Calculated properties

Zn2PdBa (R-3m)
functional: DFT (r2SCAN)
mean atomic volume: 24.1 A^3/atom

tantalum phosphide (I41md), uniaxial [110] strain of -2.4%
functional: DFT (PBEsol)
mean atomic volume: 15.3 A^3/atom

Pd2P4SO11 (P2)
functional: DFT (r2SCAN)
mean atomic volume: 14.6 A^3/atom

scheelite-type LuVO4 (I41/a)
functional: PET-OMAD-S (machine-learned potential)
mean atomic volume: 11.3 A^3/atom
observed: LuVO4 (I41/amd): volume 12.80 Å³/atom (298 K, diffraction)

LiKTe (P4/nmm)
functional: TPSS
mean atomic volume: 30.7 A^3/atom
observed: volume 30.12 Å³/atom (diffraction)

Ta2Nb (Fd-3m)
functional: PET-MAD-S 1.6 (machine-learned potential)
mean atomic volume: 18.9 A^3/atom

SrZrN2 (R-3m)
functional: hybrid DFT (HSE06)
mean atomic volume: 14.5 A^3/atom

PdIn (Pm-3m)
functional: DFT (PBEsol)
mean atomic volume: 17.1 A^3/atom